DFT results

DFT-PBEsol predicts that WPtGe (space group P4/nmm) (remark: without LO-TO splitting) has a highest optical phonon frequency at Γ of 192 cm^-1. r2SCAN+D3(BJ)-ATM gives KScO2 (space group P6_3/mmc) (remark: without LO-TO splitting) a highest optical phonon frequency at Γ of 619 cm^-1. DFT-HSE06 predicts that Cs2KZrOH5 (space group I4mm) (remark: without LO-TO splitting) has a highest optical phonon frequency at Γ of 1453 cm^-1. PET-MAD-S 1.6 (machine-learned potential) gives KTlLi4Nb2S8 (space group Pm) (remark: without LO-TO splitting) a highest optical phonon frequency at Γ of 488 cm^-1. DFT-r2SCAN predicts that NiTi (space group P21/m) (+2% uniaxial strain along [100], other dimensions held) (remark: without LO-TO splitting) has a highest optical phonon frequency at Γ of 248 cm^-1. DFT-PBEsol predicts that Ta3AlC2 (space group P6_3/mmc) (uniaxially strained by +1.5% along [0001], zero transverse strain) (remark: without LO-TO splitting) has a highest optical phonon frequency at Γ of 696 cm^-1. DFT-r2SCAN gives Li8Al (space group I4/mmm) (remark: without LO-TO splitting) a highest optical phonon frequency at Γ of 343 cm^-1. DFT-PBEsol gives In2S3 (space group Imm2) (uniaxially strained by -1% along [100]) (remark: without LO-TO splitting) a highest optical phonon frequency at Γ of 347 cm^-1. When unstrained In2S3 (beta, I41/amd) is measured, the highest zone-centre phonon is 368 cm⁻¹ (300 K, Raman). EAM (force field) gives L12 TiPd3 (remark: without LO-TO splitting) a highest optical phonon frequency at Γ of 249 cm^-1. DFT-r2SCAN predicts that Co4Al3Ge (space group P4/mmm) (ε_biax = -2% in the (001) plane) (remark: without LO-TO splitting) has a highest optical phonon frequency at Γ of 374 cm^-1. SevenNet-l3i5 (machine-learned potential) predicts that Hf2Ru (space group P4/mmm) (remark: without LO-TO splitting) has a highest optical phonon frequency at Γ of 174 cm^-1. MACE-MPA-0 (machine-learned potential) predicts that Sr2Mg2SiGe (space group P4mm) (remark: without LO-TO splitting) has a highest optical phonon frequency at Γ of 256 cm^-1. DFT (LDA) gives LaFe2C2 (space group I4/mmm) (remark: without LO-TO splitting) a highest optical phonon frequency at Γ of 630 cm^-1. DFT-r2SCAN predicts that Pd2Ag2Zn (space group I4/mmm) (remark: without LO-TO splitting) has a highest optical phonon frequency at Γ of 214 cm^-1. rVV10 predicts that RaAl2Br6 (space group R3) (remark: without LO-TO splitting) has a highest optical phonon frequency at Γ of 437 cm^-1. DFT-PBEsol gives Ba2Cd2Au4ZnCu (space group C222) (cell parameters taken from Ba2Cd2Au4ZnAg) (remark: without LO-TO splitting) a highest optical phonon frequency at Γ of 138 cm^-1.